Computed values

tetragonal ordered Sn₀.₁₂₅Ge₀.₁₂₅Si₀.₇₅ in P-42m, #111 by LDA -> volume 21.7 Å³ per atom
orthorhombic MgHfFe₂Pt₂ in Imm2, #44, (001) plane strained biaxially by -1% by MACE-MPA-0 (machine-learned potential) -> volume 15.5 Å³ per atom
tetragonal Ca₂AuInO₄ in P4/mmm, #123 by RPBE -> volume 15.4 Å³ per atom
rhombohedral Pd₅Ge₂ in R-3m, #166 by MACE-MPA-0 (machine-learned potential) -> volume 15.8 Å³ per atom
rock salt SrTe by rSCAN -> volume 37.7 Å³ per atom
cubic InN by MS2 -> volume 15.5 Å³ per atom [experiment: InN (P63mc): volume = 15.39 Å³/atom (diffraction)]
trigonal Cd₃Zn₃S₅Se in P3m1, #156 by Stillinger-Weber (force field) -> volume 22.7 Å³ per atom
B20 FeSi, uniaxial [001] strain of -2% by SevenNet-0 (machine-learned potential) -> volume 11.0 Å³ per atom
cubic IrSi in P2₁3, #198 by LDA -> volume 13.1 Å³ per atom [experiment: IrSi (Pnma): volume = 13.99 Å³/atom (diffraction)]
tetragonal GaSi₂VO₈ in I-4m2, #119 by RPBE -> volume 9.9 Å³ per atom
rhombohedral LaScB₂O₆ in R-3, #148, uniaxial [11-20] strain of -1.5% by MACE-MPA-0 (machine-learned potential) -> volume 12.0 Å³ per atom
tetragonal CaZnO₂ in I4₁/amd, #141 by MACE-MPA-0 (machine-learned potential) -> volume 12.2 Å³ per atom